Computed values

rhombohedral ordered In0.25Ga0.5Al0.25 in No. 166
functional: DFT-r2SCAN
V/N: 19.7 Å³ per atom

Ca2VO3 in Immm, +1.6% uniaxial strain along [010]
functional: DFT-HSE06
total magnetic moment per atom: 0.00 μB per atom

orthorhombic Be2C3 in No. 58
functional: DD-RSH-CAM+SOC
computed lowest direct bandgap: 3.311 eV

tetragonal LaNi2B2C (lanthanum nickel borocarbide) in No. 139
functional: vdW-DF
computed band gap: 0.00 eV

orthorhombic ordered Nb0.5Ta0.5WSi in No. 42, cell parameters taken from HfTaW2Si2
functional: DFT-PBEsol
average DOS within approximately ±0.2 eV of the Fermi level: 0.777 states/eV per atom
intraband plasma frequency ωp (isotropic average): 4.181 eV
⟨ρλ⟩ (orientational average): 10.78 10⁻¹⁶ Ω m²

LaTaO4 in I41/a, +3.6% biaxial strain in the (001) plane
functional: DFT-r2SCAN
V/N: 14.8 Å³ per atom
experimental value: unstrained LaTaO4 (Cmc21): volume 13.63 Å³/atom (diffraction)

rhombohedral ordered In0.8Ga0.2P0.8Sb0.2 in No. 160
functional: DFT-HSE06
ΔEf: -0.27 eV atom⁻¹

rhombohedral BiK2LiCl6 in No. 146
functional: DFT-PBEsol
lowest optical phonon frequency at Γ (imaginary shown as negative): 32.59 cm^-1

trigonal ordered PbHg0.5Zn0.5S2 in No. 156
functional: DFT-HSE06
V/N: 28.3 Å³ per atom

orthorhombic CuMgCsSe2 in No. 67
functional: DFT-HSE06
V/N: 29.6 Å³ per atom

TaTiWMo in P4mm
functional: DFT-PBEsol
ΔEf: -0.06 eV atom⁻¹

orthorhombic AlCuTi2 in No. 38
functional: vdW-DF3-opt2
ΔEf: -0.20 eV atom⁻¹